Computed values

Cu2CdSiSSe3 (Cm), +0.8% uniaxial strain along [100]
functional: PBE0
calculated direct band gap: 2.340 eV
elastic strain energy: 0.315 meV per atom
uniaxial tensile stress (negative in compression): 0.593 GPa

Pb3SiO8 (R-3, #148)
functional: DFT-HSE06
calculated direct band gap: 0.651 eV

cubic antiperovskite Ca3GeO (Pm-3m, #221)
functional: DFT-HSE06
calculated direct band gap: 0.530 eV
experimental value: Ca3GeO (Imma): optical gap = 0.8 eV (from a Tauc plot for a direct gap, at room temperature, by diffuse reflectance, on a pressed powder)

In4AlN5 (R3m)
functional: DFT-HSE06
calculated direct band gap: 0.959 eV

H4PbNCl3 (R3, #146)
functional: DFT-HSE06
calculated direct band gap: 3.755 eV

Be2Ge2BiSb3 (C2)
functional: DFT-HSE06
calculated direct band gap: 0.862 eV

ordered Cs0.5Rb0.5AgS (P4mm, #99)
functional: DFT-r2SCAN
calculated direct band gap: 1.259 eV

15R-ZnS (R3m, #160), +4.5% (0001) biaxial strain
functional: DFT (LDA)
remark: doubtful: a label or description may not fit the structure that was computed
calculated direct band gap: 1.580 eV
experimental value: unstrained ZnS (sphalerite, F-43m): band gap = 3.6 eV (at Γ)

ScO2 (Immm, #71)
functional: SOGGA11-X
calculated direct band gap: 7.226 eV

CdBe3Te4 (Pmm2, #25)
functional: DFT (LDA)
calculated direct band gap: 1.617 eV

Li2NaAuO (P4/mmm)
functional: DFT-HSE06
calculated direct band gap: 1.987 eV

Mg2Ga2S3Te2 (P-3m1, #164), same cell size and shape as Mg2Al2S3Te2
functional: HSE06+D3
calculated direct band gap: 2.932 eV

AlB4N5 (I-4m2, #119), -2.25% biaxial strain parallel to (001), zero out-of-plane strain
functional: HLE17
calculated direct band gap: 5.082 eV

CdZn2S3 (Imm2, #44)
functional: DFT-HSE06
calculated direct band gap: 2.876 eV

Cd3HgZn2Te6 (Cm, #8), +3% biaxial strain parallel to (100), zero out-of-plane strain
functional: HISS
calculated direct band gap: 1.460 eV
elastic strain energy: 16.83 meV per atom
half-trace of the in-plane stress tensor (compression negative): 2.591 GPa

TaNO (C2/m, #12), +2.4% (100) biaxial strain
functional: DD-r2SCANH
calculated direct band gap: 3.632 eV
experimental value: unstrained TaNO (C2/m): smallest direct gap = 2.59 eV (powder, optical)